Calculations on Rh$_2$BaSb$_2$ (I4/mmm) with r²SCAN+rVV10 yield a cell volume per atom of 24.5 Å3/atom.

Calculations on Au$_2$Mg$_2$Ca$_3$Te$_2$ (R$\bar{3}$m) with r²SCAN+rVV10, from the optical spectrum yield a plasma frequency of the conduction electrons of 2.72 eV.

With G0W0 with the Wannier-Mott model (from r²SCAN), we obtain for ZnNa$_4$PCl$_3$ (P6$_3$/mmc) a G0W0-BSE energy of the first direct exciton of 3.14 eV.

With r²SCAN, we obtain for GaScO$_3$ (R3m) (remark: without LO-TO splitting) a highest optical phonon frequency at Γ of 656 cm^-1.

With GGA-PBEsol, we obtain for Zr3Ni16Ru4P6 (Cm) a mass density of 8.50 g/cm³ and a Fermi-level density of states of 0.49 per eV per atom.

Calculations on bismuth selenide bromide (P3m1) with an optimally tuned hybrid with spin-orbit coupling yield a calculated energy gap of 1.08 eV. In experiments on BiSeBr (Pnma), the optical gap is 1.54 eV (light polarised E perpendicular to c).

Calculations on platinum ditelluride (P2$_1$/c) with r²SCAN+D4 yield a mass density of 9.99 g/cm³, an E$_{hull}$ (compound itself excluded from the hull) of 167 meV/atom and a Fermi-level density of states of 0.42 per eV per atom. As measured, PtTe2 (moncheite, P-3m1) has a density of 10.16 g/cm³.

With r²SCAN+rVV10, we obtain for AuF3 (P212121) a strongest Raman mode frequency of 619 cm^-1, a Raman efficiency of the most intense line above 50 cm⁻¹ of 757.1 10⁻⁹ per cm and steradian, a total Raman efficiency S$_{tot}$ for shifts above 50 cm⁻¹ without LO lines of 3243.0 10⁻⁹ per cm and steradian, an area of the strongest Raman peak normalized to the total area above 50 cm⁻¹ (LO phonons omitted) of 23 % and a maximum zone-center phonon frequency without the nonanalytic correction of 637 cm^-1.

Calculations on dipotassium disilicate (C2/c) (non-spin-polarized) with r²SCAN yield an enthalpy of formation of -2.64 eV per atom. Experiment gives K2Si2O5 (phase not stated) a formation enthalpy of -2508.7 kJ/mol (298 K).

Calculations on GaZn$_2$CuS$_4$ (I$\bar{4}$) (temperature: 300) with Boltzmann equation in r²SCAN yield a mean phonon thermal conductivity at room temperature calculated with the r2SCAN functional of 16.2 W/m·K.

With GGA-PBEsol, we obtain for copper aluminium ditelluride (I$\bar{4}$2d) a lattice thermal conductivity enhancement on complete isotopic purification at room temperature (PBEsol) of 2.2 %.

Calculations on bismuth orthotantalate (C2/c) with GGA-PBEsol yield a cell volume per atom of 13.1 Å3/atom. When BiTaO4 (Pnna) is measured, the volume is 13.72 Å³/atom (diffraction).

Calculations on ZrMgLa$_2$O$_6$ (P2$_1$/m) with r²SCAN yield a low-frequency dielectric constant of 27.8.

With r²SCAN, we obtain for NaUVO6 (Cmcm) a high-frequency dielectric constant ε$_∞$ of 3.96.

Calculations on AgK$_3$Cl$_4$ (R3m) with r²SCAN+rVV10, for one domain at 0 K yield a magnitude of d$_{33}$ along [001] of 4.8 pC/N.

With r²SCAN, we obtain for NaSbTe2 (P63/mmc) (remark: without LO-TO splitting) a highest optical phonon frequency at Γ of 172 cm^-1.

With DD-r²SCANH with spin-orbit coupling, we obtain for Al$_2$YLuO$_6$ (Pmc2$_1$) a DD-r2SCANH minimum direct gap minus fundamental gap of 0.08 eV.

Calculations on InCu$_2$Sr (R$\bar{3}$m) with r²SCAN, for the best-conducting or the mean polarisation (remark: above a zero of ε1 at 3.13 eV that is too damped to count) yield an energy ħω_pl of the lowest plasma resonance (highest-conductivity or mean polarisation) of 10.79 eV.

With GGA-PBEsol, we obtain for Pb$_3$BaLi (I4mm) a room-temperature resistivity of 31.9 μΩ-cm.

With r²SCAN+D4, we obtain for CuAgLu$_2$Se$_4$ (Pmn2$_1$) an enthalpy of formation of -1.34 eV per atom.

With r²SCAN, we obtain for sodium auride (R$\bar{3}$m) a cell volume per atom of 21.3 Å3/atom.

Calculations on PNS$_2$ (C2) with r²SCAN+rVV10 yield a net spin moment of 0.00 μB/atom.

With r²SCAN+D4, we obtain for CdBiO$_2$I (Cmcm) a minimum VB1–VB2 splitting over states near the VBM of 0.00 eV, a minimum eigenvalue of the hole effective-mass tensor of 0.50 mₑ, a m$_h$* along the heaviest direction of 39.87 mₑ and an energy separation between the highest and second-highest valence bands at the VBM k-point of 0.00 eV.

With PBEsol, Reuss's bound at 300 K, we obtain for PdTbP (P6$_3$/mmc) a PBEsol Reuss bulk modulus K$_R$ at room temperature of 117 GPa.

Calculations on NaNO3 (Cc) with GGA-PBEsol yield a low-frequency dielectric constant of 5.9. When NaNO3 (R-3c) is measured, the static permittivity is 6.85 (292 K, at 200 kHz).

Calculations on Nb$_4$AsPTe$_4$ (P$\bar{3}$m1) with r²SCAN+rVV10 yield a mass density of 7.02 g/cm³, an E$_{hull}$ (compound itself excluded from the hull) of 84 meV/atom, a cohesive energy of the solid of 5.00 eV per atom and a Fermi-level density of states of 0.44 per eV per atom.

With r²SCAN+rVV10, we obtain for InTlCl$_2$ (Fm$\bar{3}$m) a net spin moment of 0.00 μB/atom.

Calculations on CuCsO$_2$ (Immm) with r²SCAN+rVV10 yield a mass density of 4.44 g/cm³, an E$_{hull}$ (compound itself excluded from the hull) of -51 meV/atom and a cohesive energy of the solid of 3.82 eV per atom.

Calculations on tetragonal SnZnNa$_2$S$_4$ with r²SCAN yield a m$_h$* along the heaviest direction of 1.41 mₑ, an energy separation between the highest and second-highest valence bands at the VBM k-point of 0.40 eV, a minimum same-k energy spacing from the lowest conduction band to the next near the conduction band minimum of 1.55 eV, a minimum VB1–VB2 splitting over states near the VBM of 0.32 eV, an absolute CBM offset between spin channels of 0.00 eV and an energy separation between the VBM and the opposite-spin valence band edge of 0.00 eV.

With GGA-PBE, we obtain for Ni$_2$MgGe$_2$ (I4/mmm) a calculated energy gap of 0.00 eV.

With r²SCAN, we obtain for BiMg2InO6 (R3) an enthalpy of formation of -1.99 eV per atom.

With r²SCAN, we obtain for ThBN (Cmcm) a lowest principal value of ρ$_e$-ph at room temperature from the r2SCAN functional of 8.38 μΩ-cm, a resistivity anisotropy ρ$_{max}$/ρ$_{min}$ (r2SCAN) of 23.49, a r2SCAN electron-phonon resistivity at 77 K in the Ziman approximation of 1.32 μΩ-cm, a temperature coefficient of the phonon-limited resistivity at room temperature of 0.47 % per K, a Drude mean free time of electrons at room temperature from the r2SCAN functional of 13.3 fs and a r2SCAN plasma frequency of 4.85 eV.